First-principles data

Task: estimate the SCAN+rVV10 result for Mg2Hg2ZnS5 [I-4m2] (remark: doubtful: it includes the strain energy of another functional's geometry).
Answer: ΔE_f -0.94 eV atom⁻¹

Q: What does optB88-vdW give for monoclinic ordered In₀.₂₅Ga₀.₂₅Al₀.₅Sb₀.₅As₀.₅ [Cm, #8] (remark: doubtful: it includes the strain energy of another functional's geometry)?
A: The ΔE_f is -0.28 eV atom⁻¹.

Q: What does hybrid DFT (HSE06) give for wurtzite beryllium telluride (-1.2% isotropic strain within the (0001) plane)?
A: The computed smallest direct gap is 3.700 eV.
When unstrained BeTe (F-43m) is measured, the smallest direct gap is 4.2 eV.

Task: estimate the hybrid DFT (HSE06) result for monoclinic CdN₆ [C2, #5] (+2.4% axial strain in the [100] direction).
Answer: computed smallest direct gap 3.621 eV

Task: estimate the optB88-vdW result for Na2Pb2S3 [C2/m] (-0.75% uniaxial strain along [001]).
Answer: computed smallest direct gap 1.306 eV

Q: What does DFT (r2SCAN) give for orthorhombic CsMgAuSe₂ [Cmme, #67] (keeping the CsMgAuTe₂ lattice)?
A: The computed smallest direct gap is 2.478 eV.

Task: estimate the hybrid DFT (HSE06) result for tetragonal AlYPd₂ [P4/mmm, #123].
Answer: compression modulus 100 GPa

Task: estimate the DFT (LDA) result for tetragonal YNiHgGe₂ [I4̄m2, #119] (+2.25% isotropic strain within the (001) plane).
Answer: V/N 18.0 Å³/atom

Q: What does BEEF-vdW give for tetragonal Mg₂ScSn [P4/mmm, #123] (P = 6 GPa)?
A: The lowest zone-centre optic mode frequency (negative when imaginary) is 158.1 cm⁻¹.

Task: estimate the DD-RSH-CAM result for monoclinic PtGeS₂Se [C2/m, #12].
Answer: computed E_gap 2.13 eV

Q: What does r2SCAN+D3(BJ)-ATM give for K3HF2 [Immm]?
A: The computed smallest direct gap is 5.225 eV.

Q: What does DFT (r2SCAN) give for monoclinic Ca₄PBiBr₂ [P2/m, #10] (remark: doubtful: two programs disagree under PBEsol)?
A: The mean electronic dielectric constant ε_∞ is 5.778 and the polarization-averaged long-wavelength refractive index is 2.404.

Task: estimate the PET-OMat-S (machine-learned potential) result for rhombohedral BeHg₂Zn₂Te₅ [R3m, #160].
Answer: Hill-averaged shear modulus G_H 17.69 GPa, Hill-averaged Young's modulus 46.20 GPa, c11 62.89 GPa, c12 25.38 GPa, c13 25.65 GPa and c33 80.28 GPa

Task: estimate the DFT (r2SCAN) result for rhombohedral BiGaO₃ [R3c, #161] (remark: without LO-TO splitting).
Answer: highest-frequency Γ mode without LO–TO splitting 690 cm⁻¹

Q: What does DFT (r2SCAN) give for η-AuSn₄ [Ccce, #68] (-1.5% axial strain in the [100] direction) (remark: doubtful)?
A: The energy difference ΔE with respect to the unstrained lattice is 1.247 meV per atom.

Task: estimate the MACE-MPA-0 (machine-learned potential) result for tetragonal Ag₂TlBSe₄ [I4̄, #82].
Answer: c44 14.98 GPa, Hill-averaged Poisson ratio 0.388, polycrystalline P-wave velocity 3.230 km s⁻¹, transverse acoustic velocity v_T in polycrystalline form 1.382 km s⁻¹ and θ_D from elastic constants 159.7 K

Q: What does r2SCAN+D3(BJ) give for orthorhombic ordered Hf₃Te₀.₅Se₁.₅ [Amm2, #38] ((001) biaxial strain, ε_∥ = +1.5%, ε_⊥ = 0) (remark: without LO-TO splitting)?
A: The highest-frequency Γ mode without LO–TO splitting is 202 cm⁻¹.

Q: What does DFT-PBEsol give for tetragonal SrMgO₂ [P4/nmm, #129]?
A: The effective mass of electrons is 0.55 m0.

Q: What does DFT (r2SCAN) give for CsTaOBr2Cl2 [C2]?
A: The calculated density is 4.665 g cm⁻³, the average nearest-neighbor distance is 2.425 Å, the unit-cell parameter b is 3.960 Å, the lattice parameter c is 8.392 Å, the ∠(a, c) of the conventional cell is 111.9 ° and the mean Cl NN distance is 2.377 Å.

Q: What does r2SCAN+D3(BJ) give for trigonal SiBiSe₃ [P3̄1m, #162] (keeping the SiBiTe₃ lattice)?
A: The lowest zone-centre optic mode frequency (negative when imaginary) is 22.94 cm⁻¹.

Q: What does hybrid DFT (HSE06) give for ZrRuNiZn [F-43m] (remark: without LO-TO splitting)?
A: The highest-frequency Γ mode without LO–TO splitting is 216 cm⁻¹.

Task: estimate the r2SCAN+rVV10 result for trigonal CaAl₂Ge₂ [P3̄m1, #164].
Answer: V/N 21.3 Å³/atom
In experiments on it, the volume is 21.68 Å³/atom (293 K, diffraction).

Q: What does DFT (r2SCAN) give for tetragonal HfIr₂Si₂ [I4/mmm, #139]?
A: The electronic density of states near the Fermi level (within about 0.2 eV) is 0.294 states/eV per atom.

Q: What does PET-OMat-S (machine-learned potential) give for tetragonal Zr₂VMoGa₂ [P4̄m2, #115]?
A: The lowest zone-centre optic mode frequency (negative when imaginary) is 102.9 cm⁻¹.